MACE-MPA-0 (machine-learned potential) gives ZnHf2O5 [Cmcm] an E_form of -3.13 eV per atom.
DFT (r2SCAN) predicts that Zn8Pd [I4/mmm] has an E_form of -0.14 eV per atom.
MACE-MPA-0 (machine-learned potential) gives Os3RuP2O10 [C2/m] an E_form of -1.12 eV per atom.
MS-PBEl predicts that ZnCu2AuY4 [R-3m] (remark: doubtful: it includes the strain energy of another functional's geometry) has an E_form of -0.47 eV per atom.
DFT (r2SCAN) predicts that Ni3In [P63/mmc] has an E_form of -0.07 eV per atom. Experiment gives it a formation enthalpy of -47.1 kJ/mol, or -0.122 eV per atom (at 298 K).
hybrid DFT (HSE06) gives Cu9Ni2Li [P-3m1] an E_form of 0.02 eV per atom.
DFT-PBEsol gives PbTi3Ca2O10 [P-1] an E_form of -2.75 eV per atom.
DFT (r2SCAN) predicts that Pt3S4 [Pm-3n] has an E_form of -0.20 eV per atom.
hybrid DFT (HSE06) gives RhRb3ClF5 [Cm] an E_form of -2.35 eV per atom.
DFT-PBEsol gives In2CuSe3Cl [Cm] an E_form of -0.54 eV per atom.
MS-B86bl predicts that Zn3Sr2Ba2F14 [P3] (remark: doubtful: it includes the strain energy of another functional's geometry) has an E_form of -3.05 eV per atom.
rev-vdW-DF2 gives LiCuRuBr6 [R3] an E_form of -0.82 eV per atom.
N12 predicts that MoWNb [I4mm] (remark: doubtful: it includes the strain energy of another functional's geometry) has an E_form of -0.09 eV per atom.
DFT (r2SCAN) gives Hg2Zn3S4Se [I-4m2] an E_form of -0.64 eV per atom.
PET-MAD-S 1.6 (machine-learned potential) predicts that kotulskite (PdTe) [P63/mmc] has an E_form of -0.36 eV per atom. As measured, it has a formation enthalpy of -39 kJ/mol (298 K).
SevenNet-l3i5 (machine-learned potential) gives InAu2Ni [I4/mmm] an E_form of -0.10 eV per atom.